First-principles data

When trigonal ordered CdS₀.₅Se₀.₅ (No. 156) ((0001) biaxial strain, ε = +2.25%) is calculated with PBE+D4, the softest optical mode frequency at q = 0 (negative if unstable) is 32.34 cm⁻¹.
We ran HSE06@PBE on monoclinic Al₂BIn₃P₆ (No. 8) and found that its computed min. direct gap is 1.295 eV.
We ran MACE-MPA-0 (machine-learned potential) on Li4In2GaSb (R-3m) and found that its C44 is 9.90 GPa.
When orthorhombic Cr₂Fe₂Ni (No. 42) is calculated with PET-OMat-S (machine-learned potential) (remark: without LO-TO splitting), the highest optical phonon frequency at Γ is 313 cm⁻¹.
When orthorhombic GeI₃Tl (No. 63) is calculated with TPSS (remark: doubtful: it includes the strain energy of another functional's geometry), the heat of formation is -0.5 eV per atom.
We ran PBE0@PBE on CaMgPCl (R3m) and found that its computed min. direct gap is 3.353 eV.
When GeSi3C4 (Pmm2) is calculated with r2SCAN+D3(BJ), the mean atomic volume is 11 Å^3/atom.
We ran TPSS on orthorhombic As₈Hf₃Si₃ (No. 44) and found that its DOS within ~0.4 eV of EF is 0.380 states/eV per atom.
We ran PBE on orthorhombic CLi (No. 71) ((001) biaxial strain, ε = +1%) (remark: without LO-TO splitting) and found that its highest optical phonon frequency at Γ is 1876 cm⁻¹. Measurements on unstrained CLi (Immm) find a highest zone-centre phonon of 1872 cm⁻¹ (powder, Raman at room temperature).
When rhombohedral Bi₂O₆ScTi (No. 146) ((0001) biaxial strain, ε = -4.5%) is calculated with PBE, the DOS within ~0.2 eV of EF is 0.556 states/eV per atom, the strain energy is 30.20 meV per atom and the avg. in-plane stress (+ = tension) is -6.800 GPa.
When rhombohedral ordered LuGa₀.₅Al₀.₅O₃ (No. 146) is calculated with PBEsol, the electron effective mass m* is 0.37 m_0.
When hexagonal AlCCrTi (No. 186) is calculated with PET-OMat-S (machine-learned potential), the heat of formation is -0.5 eV per atom.
When tetragonal ordered Mg₀.₅Zn₀.₅O (No. 115) ((001) biaxial strain, ε = -0.5%) is calculated with LDA, the strain energy is 0.169 meV per atom and the avg. in-plane stress (+ = tension) is -0.473 GPa.
When orthorhombic ordered Ta₀.₅Nb₀.₅As₀.₅P₀.₅ (No. 44) ((100) biaxial strain, ε = +0.5%) is calculated with LDA (remark: doubtful: the k-mesh, or the interpolation on it, may be too coarse), the DOS within ~0.2 eV of EF is 0.146 states/eV per atom.
We ran PBE on rhombohedral C₂TaW (No. 166) and found that its a is 3.135 angstrom, its cell length c is 15.31 angstrom, its calculated density is 14.87 g/cm^3 and its mean nearest-neighbor separation is 2.209 angstrom.
When cubic ordered Si₀.₅Sn₀.₅ (No. 225) is calculated with LDA (remark: doubtful: it includes the strain energy of another functional's geometry), the energy per atom referenced to the R3̄m structure is 56.19 meV per atom.
When CuAu-ordered GaAlAs2 (P-4m2) is calculated with PBE0, the computed band gap is 2.4 eV.
When tetragonal FeInMo (No. 107) (cell parameters taken from MoFeAl) is calculated with LAK, the magnetic moment per atom is 0.6 μ_B/atom.
When cubic CeOS (No. 216) is calculated with LDA, the softest optical mode frequency at q = 0 (negative if unstable) is 149.4 cm⁻¹ and the birefringence (ne − no) is 0.000.
We ran PBE on HfWVC3 (P-3m1) and found that its mean atomic volume is 11 Å^3/atom.
We ran MACE-MPA-0 (machine-learned potential) on ferroelectric LiNbO₃ and found that its mean atomic volume is 11 Å^3/atom. Experimentally, it has a volume of 10.62 Å³/atom (diffraction).
We ran HSE06 on a two-dimensional structure of HfSe₄V and found that its computed band gap is 0.0 eV.
We ran SevenNet-l3i5 (machine-learned potential) on tetragonal Fe₂HfW (No. 123) and found that its softest optical mode frequency at q = 0 (negative if unstable) is 63.91 cm⁻¹.
We ran PBE on trigonal GaGe₂InSe₅ (No. 156) and found that its computed band gap is 0.0 eV.